Sn2SiGe3 (P3m1) | DFT-LDA | DOS near E$_F$ (about ±0.2 eV) 0.063 states/eV per atom
PbCdS2 (P3m1), at 3 GPa | GLLB-SC | calculated minimum direct energy gap 2.986 eV
RuNiAl2 (P4/mmm), +1.2% uniaxial strain along [001] | GGA-PBEsol | density of states at the Fermi level 0.350 states/eV per atom | Fermi-surface average of v$_F$ 5.383 10⁵ m/s | E(ε) − E(0) 1.489 meV/atom | uniaxial normal stress (compression negative) 3.017 GPa
edgarbaileyite (Hg$_6$Si$_2$O$_7$) | GGA-PBEsol | atomic volume 16.8 Å³ per atom; vs experiment: volume = 16.74 Å³/atom (diffraction)
strontium calcium titanium oxide (Sr$_2$CaTi$_3$O$_9$) (P4/mmm) | HSE06 hybrid DFT | calculated band gap 3.33 eV
BiBa$_2$SbO$_6$ (Fm$\bar{3}$m) | PBEsol+D3 | m$_e$* 0.29 m₀
Fe-Co-Ni compound Fe$_2$CoNi (P2/m) | EAM (force field) | atomic volume 11.4 Å³ per atom
hafnium zirconium titanium nitride (HfZr$_2$Ti$_3$N$_6$) (Cm), biaxial ε$_∥$ = +3%, (001) plane | r2SCAN meta-GGA | DOS near E$_F$ (about ±0.4 eV) 0.401 states/eV per atom | E(ε) − E(0) 32.18 meV/atom | average in-plane normal stress (+ tensile, − compressive) 15.26 GPa